{"compound": "molybdenum", "system": "at 7.5 GPa", "method": "PBEsol", "lattice parameter a [Å]": 3.103, "calculated density [g/cm^3]": 10.66, "average nearest-neighbor distance [Å]": 2.687, "minimum distance from Mo to its nearest neighbors [Å]": 2.687, "longest Mo bond length in the first coordination shell [Å]": 2.687, "volume strain εV [%]": -2.493, "lab value": "Mo (Im-3m) at ambient pressure: a = 3.147 Å (powder, 298 K, X-ray diffraction); Mo (bcc, Im-3m) at ambient pressure: density 10.21 g/cm³ (293 K)"}
{"compound": "scheelite-type barium molybdate(VI)", "method": "PBEsol", "lattice parameter a [Å]": 5.576, "unit-cell edge length c [Å]": 12.61, "calculated density [g/cm^3]": 5.036, "average nearest-neighbor distance [Å]": 1.932, "average nearest-neighbor distance around Ba (CN = 8) [Å]": 2.734, "lab value": "a = 5.585, c = 12.829 Å (powder XRD), density 4.975 g/cm³ (scheelite)"}
{"compound": "zincblende aluminium phosphide", "space_group": "F-43m", "method": "PBEsol", "lattice parameter a [Å]": 5.476, "calculated density [g/cm^3]": 2.344, "average nearest-neighbor distance [Å]": 2.371, "minimum distance from Al to its nearest neighbors [Å]": 2.371, "longest Al bond length in the first coordination shell [Å]": 2.371, "lab value": "a = 5.47 Å (zincblende, 298 K), density 2.42 g/cm³"}
{"compound": "zirconium titanium carbide ZrTi2C3", "space_group": "P-3m1", "method": "PBEsol", "lattice parameter a [Å]": 3.136, "unit-cell edge length c [Å]": 7.642, "calculated density [g/cm^3]": 5.689, "average nearest-neighbor distance [Å]": 2.197}
{"compound": "rutile-type iridium dioxide", "system": "(001) biaxial strain, ε = +1.2%", "method": "PBEsol", "lattice parameter a [Å]": 4.525, "unit-cell edge length c [Å]": 3.129, "calculated density [g/cm^3]": 11.62, "average nearest-neighbor distance [Å]": 1.967, "minimum distance from Ir to its nearest neighbors [Å]": 1.967, "longest Ir bond length in the first coordination shell [Å]": 1.992, "lab value": "unstrained IrO2 (P42/mnm): density 11.7 g/cm³; unstrained IrO2 (rutile, P42/mnm): a = 4.51, c = 3.15 Å"}
{"compound": "magnesia", "method": "PBEsol", "lattice parameter a [Å]": 4.216, "calculated density [g/cm^3]": 3.571, "average nearest-neighbor distance [Å]": 2.108, "minimum distance from O to its nearest neighbors [Å]": 2.108, "longest O bond length in the first coordination shell [Å]": 2.108, "lab value": "a = 4.211 Å (rock salt), density 3.57 g/cm³ (periclase)"}
{"compound": "α-alane (aluminium hydride)", "system": "(0001) biaxial strain, ε = +1.5%", "method": "PBEsol", "lattice parameter a [Å]": 4.409, "unit-cell edge length c [Å]": 11.72, "calculated density [g/cm^3]": 1.515, "average nearest-neighbor distance [Å]": 1.727, "minimum distance from Al to its nearest neighbors [Å]": 1.727, "longest Al bond length in the first coordination shell [Å]": 1.727, "lab value": "unstrained AlH3 (R-3c): density 1.48 g/cm³; unstrained AlH3 (α, R-3c): a = 4.449, c = 11.804 Å"}
{"compound": "cubic boron monophosphide", "method": "PBEsol", "lattice parameter a [Å]": 4.521, "calculated density [g/cm^3]": 3.003, "average nearest-neighbor distance [Å]": 1.958, "average nearest-neighbor distance around B (CN = 4) [Å]": 1.958, "lab value": "a = 4.538 Å (sphalerite, 298 K, low-temperature form), density 2.89 g/cm³ (sphalerite, 300 K, pycnometry)"}